First-principles data

Al$_{2}$As$_{3}$In$_{2}$P in P1, #1 by r2SCAN => volume 24.8 A^3/atom
AgCu$_{2}$Sn in Pm, #6 by TPSS (remark: doubtful: it includes the strain energy of another functional's geometry) => heat of formation 0.02 eV/atom
MoS$_{4}$W in P-3m1, #164, +1% biaxial strain in the (0001) plane by PBE+D3(BJ) => volume 17.7 A^3/atom
BiS$_{2}$Tl in P6$_{3}$/mmc, #194, on the lattice of TlInS2 by SevenNet-0 (machine-learned potential) => C44 27.16 GPa, Hill-averaged Poisson ratio 0.380, polycrystalline longitudinal elastic wave velocity v$_{l}$ 3.272 km/s, transverse sound velocity v$_{t}$ of the polycrystalline aggregate 1.439 km/s, elastic Debye temperature θ$_{D}$ 165.8 K
GeHfSiZr in Pmma, #51 by PBE => N(E) within ~0.4 eV of E$_{F}$ 0.449 states/eV per atom, G$_{Hill}$ 37.63 GPa, isotropic Young's modulus in the Voigt–Reuss–Hill (VRH) scheme 101.6 GPa, maximum zone-centre vibrational frequency of the computational cell 323.9 cm^-1, Hill-averaged Poisson ratio 0.350, polycrystalline longitudinal elastic wave velocity v$_{l}$ 4.449 km/s
Cu$_{2}$SSe in P3m1, #156 by PBE => heat of formation -0.17 eV/atom
anatase (O$_{2}$Ti), -3% biaxial strain in the (110) plane by GFN1-xTB (tight binding) (remark: doubtful) => direction-averaged hole mass m$_{h}$ (harmonic mean) 1.382 m_e; vs lab value: unstrained O2Ti (anatase, I41/amd): hole mass 0.8 m_e (298 K)
MnNiC2O6 in R-3 by vdW-DF-cx (remark: doubtful: it includes the strain energy of another functional's geometry) => heat of formation -1.46 eV/atom
BeGeP2 in I-42d, +1.5% uniaxial strain along [001] by SCAN => volume 17.6 A^3/atom
GdV2Ge2 in I4/mmm, tetragonal by PET-OMat-S (machine-learned potential) => C44 85.58 GPa, Hill-averaged Poisson ratio 0.311
S$_{2}$Se$_{4}$Sn$_{2}$V in C2/m, #12 by PBE+D3(BJ) => lattice constant a 19.66 angstrom, b lattice parameter 3.610 angstrom, c lattice constant 5.701 angstrom, mass density 5.488 g/cm^3, mean nearest-neighbour distance 2.547 angstrom, β angle of the conventional unit cell 90.39 deg
BiNbO$_{4}$ in I-4m2, #119, at 20 GPa by SevenNet-l3i5 (machine-learned potential) => volume 14.5 A^3/atom; vs lab value: BiNbO4 (P-1) at ambient pressure: volume 13.55 Å³/atom (diffraction)
B2 IrAl in Pm-3m by PBE (remark: doubtful) => N(E) within ~0.2 eV of E$_{F}$ 0.242 states/eV per atom
GaO$_{4}$ScZn in R3m, #160 by LDA => calculated lowest direct bandgap 2.620 eV
Fe$_{6}$Ge$_{2}$Si$_{3}$Sn in P3m1, #156, +3.6% uniaxial strain along [0001], other dimensions held by PBEsol => mean nearest-neighbour distance 2.424 angstrom, distance from iron to the closest atom in its first coordination shell 2.396 angstrom, longest Fe–X distance (X = first-shell neighbor) 2.510 angstrom
WVO4 in Cmmm, +0.5% uniaxial strain along [010] by PET-OMat-S (machine-learned potential) (remark: doubtful: it relaxed to a cell whose proportions differ from the given one's by over 8%) => volume 11.5 A^3/atom
Br$_{5}$IRb$_{2}$SnSr in Pmmm, #47, at 2 GPa by LDA => calculated band-gap energy 0.64 eV
GeSi11 in Cm by Tersoff (force field) => G$_{Hill}$ 52.52 GPa, isotropic Young's modulus in the Voigt–Reuss–Hill (VRH) scheme 133.2 GPa, Hill-averaged Poisson ratio 0.268, estimated Vickers hardness (empirical correlation) 7.930 GPa, polycrystalline longitudinal elastic wave velocity v$_{l}$ 7.972 km/s, transverse sound velocity v$_{t}$ of the polycrystalline aggregate 4.486 km/s
HfS$_{2}$Se$_{2}$Zr, freestanding sheet, +0.75% biaxial strain in its plane by PBE => ionization energy 5.94 eV
Fe$_{2}$Mn$_{2}$Ni$_{3}$Pd in Pmmm, #47, +1.5% uniaxial strain along [010], other dimensions held by AM05 => N(E) within ~0.2 eV of E$_{F}$ 1.074 states/eV per atom, electron spin polarization in an energy window around E$_{F}$ -52.18 %, largest local spin magnetic moment μ$_{spin}$ 3.286 μ_B
Co$_{2}$Ni$_{6}$Pd$_{3}$Pt in Pmm2, #25 by PBE => volume 12.5 A^3/atom
AgIn$_{4}$Ni in I422, #97 by PBE => volume 21.0 A^3/atom
LuYAl2O6 in P4/mmm by optB88-vdW => electron band mass 0.47 m_e
AgLa in Pm-3m, #221 by LDA (remark: without LO-TO splitting) => highest phonon wavenumber at q = 0 (without LO–TO splitting) 107 cm^-1
AgLaO$_{2}$ in P-6m2, #187 by PBE => mass density 6.286 g/cm^3, mean nearest-neighbour distance 2.406 angstrom, lattice constant a 4.203 angstrom, c lattice constant 4.813 angstrom, average nearest-neighbor distance at the 5-coordinate Ag site 2.419 angstrom
C$_{4}$Si$_{3}$Sn in P-43m, #215, +1% biaxial strain in the (111) plane, other dimensions held by PBE => direction-averaged hole mass m$_{h}$ (harmonic mean) 0.624 m_e, strain-induced change in total energy 3.427 meV atom⁻¹, ⟨σ$_{∥}$⟩ (tension positive) 4.749 GPa
Ba2TiPbO6 in Amm2, -4.5% uniaxial strain along [100] by PBEsol => calculated band-gap energy 1.02 eV
AgAl in P-6m2, #187 by PBEsol => lattice constant a 2.932 angstrom, c lattice constant 4.349 angstrom, mass density 6.916 g/cm^3, mean nearest-neighbour distance 2.756 angstrom, distance from silver to the closest atom in its first coordination shell 2.756 angstrom, longest Ag–X distance (X = first-shell neighbor) 2.932 angstrom
B2 RuSc in Pm-3m, #221, +1.5% biaxial strain in the (001) plane by r2SCAN => N(E) within ~0.2 eV of E$_{F}$ 0.846 states/eV per atom, mean Fermi speed 5.503 10⁵ m/s, strain-induced change in total energy 5.901 meV atom⁻¹, ⟨σ$_{∥}$⟩ (tension positive) 4.173 GPa
Cl$_{4}$Zr in P2/c, #13 by PBE+D3(BJ) (remark: doubtful) => electron band mass 3.06 m_e
CIn in P6$_{3}$/mmc, #194 by PBEsol => mass density 6.638 g/cm^3, mean nearest-neighbour distance 2.214 angstrom, lattice constant a 3.834 angstrom, c lattice constant 4.984 angstrom, average nearest-neighbor distance at the 5-coordinate In site 2.325 angstrom
CoCs$_{2}$O$_{7}$P$_{2}$ in P-42$_{1}$m, #113 by PBE+U => magnetization M 0.00 μB per atom